Simulation summary

Calculations on L12 VRh3 with HISS yield an average volume per atom of 13.1 A^3/atom. Measurements on VRh3 (Pm-3m) find a volume of 13.55 Å³/atom (diffraction).

With DFT (PBEsol), we obtain for YSn3As4 (Pm-3m) a bulk modulus K of 75 GPa.

Calculations on KRh2P2 (I4/mmm) with DFT (PBEsol) yield an average volume per atom of 19.4 A^3/atom. Experimentally, it has a volume of 19.59 Å³/atom (diffraction).

Calculations on SnGeBi2Te5 (R3m) (+1.6% uniaxial strain along [1-100]) with rVV10 yield a wavenumber of the lowest-lying optical phonon at the Brillouin zone centre (negative if imaginary) of 21.78 cm^-1.

With hybrid DFT (HSE06), we obtain for BaSc2As2 (I4/mmm) a bulk modulus K of 44 GPa.

With MACE-MPA-0 (machine-learned potential), we obtain for Rh2NiInB (P4/mmm) a formation energy from the elements of -0.37 eV atom⁻¹.

With rVV10, we obtain for ZrTe2S6 (C2/m) (remark: doubtful) a hole conductivity effective mass (directional harmonic mean) of 0.397 m0.

Calculations on Mg2Cd2ZnTe5 (I-4m2) with DFT (PBEsol) (remark: doubtful) yield a static k value of 10.1.

With hybrid DFT (HSE06), we obtain for L21 ZrPd2Al (+3% biaxial strain in the (001) plane, other dimensions held) (remark: without LO-TO splitting) an ω_max(Γ) of 223 cm^-1.

With hybrid DFT (HSE06), we obtain for AgZr4InC2 (P-6m2) a wavenumber of the lowest-lying optical phonon at the Brillouin zone centre (negative if imaginary) of 50.26 cm^-1.

Calculations on Li5BiF8 (C2/m) with WC yield an average volume per atom of 11.6 A^3/atom.

With DFT (r2SCAN), we obtain for ZnMg3S3Se (R3m) (+1% biaxial strain in the (11-20) plane) a static k value of 7.2.

With DFT (r2SCAN), we obtain for Ag2In (Cmcm) (-0.75% biaxial strain in the (001) plane) (remark: doubtful: the k-mesh, or the interpolation on it, may be too coarse) a wavenumber of the lowest-lying optical phonon at the Brillouin zone centre (negative if imaginary) of 61.51 cm^-1.

With PET-OMAD-S (machine-learned potential), we obtain for HgIn2Te2Se2 (P2) a transverse acoustic velocity v_T in polycrystalline form of 1.512 km s⁻¹ and a Debye temperature derived from elastic moduli of 158.9 K.

Calculations on CaCuIn2 (Cmcm) (at 1 GPa) with hybrid DFT (HSE06) yield a calculated band gap E_g of 0.00 eV.

Calculations on Ta2Nb3 (Fmmm) with HSEsol (remark: without LO-TO splitting) yield an ω_max(Γ) of 168 cm^-1.

Calculations on MgZn4S4Se (R3m) with DD-RSH-CAM yield a calculated lowest direct band-gap energy E_dir of 3.467 eV.

With hybrid DFT (HSE06), we obtain for LaCo (Cmcm) a D(E) averaged from about 0.4 eV below to about 0.4 eV above E_F of 0.592 states/eV per atom, a spin polarization around the Fermi energy of 1.15 % and a largest local spin magnetic moment μ_spin of 1.750 Bohr magnetons.

With DFT (PBEsol), we obtain for CuAsO4 (I-4) a single-crystal elastic constant C13 of 32.82 GPa, a single-crystal elastic constant C33 of 45.42 GPa, a single-crystal elastic constant C44 of 26.66 GPa, a Poisson's ratio (Voigt–Reuss–Hill average) of 0.236, a longitudinal wave velocity of the polycrystalline aggregate of 4.269 km s⁻¹ and a transverse acoustic velocity v_T in polycrystalline form of 2.510 km s⁻¹.

Calculations on ScTiZr6Cu4 (I4mm) (-1.2% biaxial strain in the (001) plane) with DFT (PBEsol) yield a wavenumber of the lowest-lying optical phonon at the Brillouin zone centre (negative if imaginary) of 76.65 cm^-1.

Calculations on diindium pentatelluride (C2/m) (+2.25% uniaxial strain along [010], other dimensions held) with HSE06+D3(BJ) yield a calculated lowest direct band-gap energy E_dir of 1.488 eV, an E_strained − E_unstrained of 3.404 meV atom⁻¹ and a uniaxial normal stress (compression negative) of 1.500 GPa.

With DFT (r2SCAN), we obtain for ScInSe2 (Amm2) a formation energy from the elements of -1.15 eV atom⁻¹.

With DFT (r2SCAN), we obtain for Ag5Ge (C2/m) a D_calc of 9.765 g/cm^3, an average nearest-neighbor distance of 2.814 Å, an a-axis lattice constant of 9.203 Å, a b lattice parameter of 4.225 Å, a c of 5.772 Å and a cell angle beta (conventional cell) of 112.0 °.

With hybrid DFT (HSE06), we obtain for Cd2MgS2Te (P3m1) a calculated band gap E_g of 1.01 eV.